With r2SCAN, we obtain for Y2NiOsO6 (P21/c) an energy of formation of -2.5 eV per atom.
With PBE, we obtain for Ga2BiSb (R3m) an energy of formation of -0.1 eV per atom.
Calculations on Ba3GeTc2O9 (P4/mmm) with r2SCAN yield an energy of formation of -2.4 eV per atom.
Calculations on trigonal Rb2GeF6 with PBE0 yield an energy of formation of -2.9 eV per atom.
Calculations on P2SeS2 (Cm) with r2SCAN yield an energy of formation of -0.1 eV per atom.
Measurements on HfPt (Cmcm) find a formation enthalpy of -226 kJ/mol (experimental value quoted from Gachon et al.). Calculations on B2 HfPt (Pm-3m) with PBE yield an energy of formation of -0.9 eV per atom.
With r2SCAN+U, we obtain for NaLaVO4 (Cmcm) an energy of formation of -2.9 eV per atom.
With r2SCAN+U, we obtain for Y3CrO6 (R-3) an energy of formation of -3.6 eV per atom.
With PBE, we obtain for CeCo2Ge2 (I4/mmm) an energy of formation of -0.6 eV per atom.
Calculations on Y2Ni2Sn (Immm) with r2SCAN yield an energy of formation of -0.6 eV per atom.
Calculations on CsKO (Cmcm) with r2SCAN yield an energy of formation of -1.0 eV per atom.
Calculations on CrVO5 (P4/nmm) with r2SCAN+U yield an energy of formation of -2.0 eV per atom.
With r2SCAN+U, we obtain for Ho2CoPa4O14 (P42/mnm) an energy of formation of -3.7 eV per atom.
Calculations on Cu2MoI2Cl3 (Amm2) with r2SCAN+rVV10 yield an energy of formation of -0.7 eV per atom.
When ZnS (F-43m) is measured, the formation enthalpy is -1.068 eV/atom. With r2SCAN, we obtain for wurtzite ZnS (P63mc) an energy of formation of -1.0 eV per atom.
Calculations on Ni5O4(AsO4)2 (C2/m) with r2SCAN yield an energy of formation of -1.1 eV per atom.
Experiment gives Zr2Cu (I4/mmm) a formation enthalpy of -33 kJ/mol (by calorimetry). Calculations on Zr2Cu (P-62m) with r2SCAN yield an energy of formation of 0.0 eV per atom.
Calculations on La5Pd2Pb (I4/mcm) with r2SCAN yield an energy of formation of -0.7 eV per atom.
Calculations on BaFe2O4 (Ama2) with r2SCAN+U+rVV10 yield an energy of formation of -2.1 eV per atom.
With r2SCAN, we obtain for Sc2Fe3Ir (R-3m) an energy of formation of -0.5 eV per atom.
Calculations on CsKPd2F6 (Fm-3m) with r2SCAN yield an energy of formation of -2.1 eV per atom.
Calculations on PrPdSn (Pnma) with r2SCAN yield an energy of formation of -1.0 eV per atom.
Calculations on CeRh2Al5 (Immm) with PBE yield an energy of formation of -0.7 eV per atom.
With r2SCAN+rVV10, we obtain for UTiC2 (Pnma) an energy of formation of -0.6 eV per atom.
With r2SCANh, we obtain for MgBeH4 (C2221) an energy of formation of -0.2 eV per atom.
Calculations on NaB2F7 (P1) with r2SCAN yield an energy of formation of -3.1 eV per atom.
Calculations on Y3NiSi3 (Imm2) with r2SCAN yield an energy of formation of -0.8 eV per atom.
With r2SCAN, we obtain for KCaBi (P4/nmm) an energy of formation of -0.9 eV per atom.
Calculations on VCoGe (F-43m) with r2SCAN yield an energy of formation of -0.4 eV per atom.
Calculations on CaSnSe2 (R-3m) with r2SCAN yield an energy of formation of -1.3 eV per atom.
With r2SCAN+rVV10, we obtain for KTlTe2 (I-4) an energy of formation of -0.6 eV per atom.
In the lab, Li2CrO4 (R-3) shows a formation enthalpy of -2.056 eV/atom (298 K). With r2SCAN+rVV10, we obtain for Li2CrO4 (Ccce) (NSP calculation) an energy of formation of -2.0 eV per atom.